Computed values

formula	space group	case	method	ν_VRH	speed of sound (longitudinal, polycrystalline) [km/s]	polycrystalline transverse sound velocity [km/s]	elastic Debye temperature θD [K]	lab value
CTi	Fm-3m	on the lattice of TiN	DFT-LDA	0.236	11.08	6.512	1027	unstrained CTi (Fm-3m): Poisson's ratio 0.19 (ceramic, 298 K, hot-pressed, pulse echo overlap), longitudinal speed of sound 10.03 km/s (298 K), transverse speed of sound 6.1 km/s (ceramic, 96% dense, pulse-echo ultrasonic), Debye temperature 929 K (300 K)
NNb	Fm-3m	-	DFT (PBE)	0.310	7.706	4.046	609.4	Poisson's ratio 0.26 (sound velocity), Debye temperature 363 K (calorimetric, heat capacity); NNb (hexagonal epsilon-NNb, P63/mmc): longitudinal speed of sound 8.77 km/s (ceramic, 300 K, ultrasonic interferometry), transverse speed of sound 4.91 km/s (ceramic, 300 K, ultrasonic interferometry)